Computed values

We ran PET-MAD-S 1.6 (machine-learned potential) on MgLa4Ga (space group P4/mmm) and found that its enthalpy of formation is -0.24 eV/atom. We ran GGA-PBEsol on Ba2CaS3 (space group Immm) and found that its enthalpy of formation is -2.13 eV/atom. We ran r2SCAN+SOC on ZrPtPdAu (space group Pmmm) and found that its enthalpy of formation is -0.67 eV/atom. When RhAgCu2 (space group Fm-3m) is calculated with GGA-PBEsol, the enthalpy of formation is 0.14 eV/atom. When tetragonal YOF is calculated with GGA-PBEsol, the enthalpy of formation is -3.93 eV/atom. In experiments on YOF (R-3m), the formation enthalpy is -4.266 eV/atom (powder, 298 K, oxide melt drop solution calorimetry). We ran r²SCAN on Ca2C (space group Fm-3m) and found that its enthalpy of formation is 0.19 eV/atom. We ran GGA-PBEsol on ordered LiTa0.5Nb2.5O8 (space group P1) and found that its enthalpy of formation is -2.71 eV/atom. We ran r²SCAN on Hf2Zn3Ga (space group Pmm2) and found that its enthalpy of formation is -0.37 eV/atom. When LiInO2 (space group I-42d) is calculated with LDA (remark: doubtful: it includes the strain energy of another functional's geometry), the enthalpy of formation is -1.95 eV/atom. When CaSn2Se3 (space group P-3m1) is calculated with PET-MAD-S 1.6 (machine-learned potential), the enthalpy of formation is -1.02 eV/atom. When Pb3SnTe4 (space group Cmmm) is calculated with GGA-PBEsol, the enthalpy of formation is -0.35 eV/atom. We ran PET-OMat-S (machine-learned potential) on Zr2Pd4ZnAl (space group P-3m1) and found that its enthalpy of formation is -0.75 eV/atom.